formula & space group & system & measured & theory & remark & average volume per atom [Å³/atom] \\
\hline
CuPt6Cr & No. 225 & at a pressure of 4 GPa & - & PET-OMat-S (machine-learned potential) & - & 14.5 \\
Mn3Pt5 & P4/mmm & - & - & DFT-PBEsol & not the ground state & 14.4 \\
Y2InGaAl3Sb7 & Cm & - & - & DFT (r2SCAN) & - & 30.8 \\
SnGe5Se5Te & P2/m & at 3 GPa & - & DFT-PBEsol & - & 22.0 \\
ε-Fe3Ge & - & magnetic configuration: parallel & Fe3Ge (P63/mmc): volume 12.21 Å³/atom (diffraction) & DFT (r2SCAN) & doubtful & 12.4 \\
Ni6Sc4SiGe & No. 164 & - & - & DFT-PBEsol & - & 13.6 \\
Co2CrMn5Mo4 & No. 12 & - & - & DFT (r2SCAN) & - & 12.1 \\
C14 Os2Y & No. 194 & +3.6% equibiaxial strain in (0001) & - & DFT (r2SCAN) & - & 18.3 \\
wurtzite GaP & P63mc & - & GaP (F-43m): volume 20.24 Å³/atom (diffraction) & DFT (LDA) & - & 20.1 \\
Al6Si5 & No. 167 & - & - & DFT (r2SCAN) & - & 19.2 \\
CO2 & No. 62 & at a pressure of 4 GPa & CO2 (Pa-3) at ambient pressure: volume 14.82 Å³/atom (150 K, diffraction) & HSE06+D3 & - & 11.9 \\
MoNO5 & No. 15 & at a pressure of 4 GPa & - & DFT (r2SCAN) & - & 10.2 \\
BiFe2NaO6 & No. 146 & magnetic moments reversed on every other (0001) plane & - & DFT (r2SCAN) & - & 10.9 \\
Ta8Ru3Zn & P4/mmm & - & - & BEEF-vdW & - & 16.9 \\
B2 TiRu & Pm-3m & +1.5% uniaxial strain along [111] & unstrained TiRu (Pm-3m): volume 14.47 Å³/atom (diffraction) & DFT-PBEsol & - & 14.2 \\
Ag2B2S3Se & No. 1 & P1 atomic arrangement with 40% mixed pairs & - & PET-OMat-S+D3(BJ) (machine-learned potential) & - & 16.3 \\
Mg2ZrTiO6 & R3 & - & - & SevenNet-0 (machine-learned potential) & - & 11.2 \\
YZnAl & P63/mmc & - & - & r²SCAN+SOC & - & 20.6 \\
TaW2SiMo2 & I4/mmm & - & - & DFT (r2SCAN) & - & 15.5 \\
Sn3Mg3Se2Te4 & No. 12 & - & - & DFT-PBEsol & - & 27.1 \\
AuUCsSe3 & No. 63 & - & - & DFT-PBEsol & - & 28.7 \\
Al2CaBaO5 & No. 8 & - & - & MACE-MPA-0 (machine-learned potential) & - & 13.1 \\
LaBa2SbO6 & No. 225 & - & - & DFT (r2SCAN) & - & 16.2 \\
W5Mo5Nb2 & No. 13 & - & - & hybrid DFT (HSE06) & - & 15.9 \\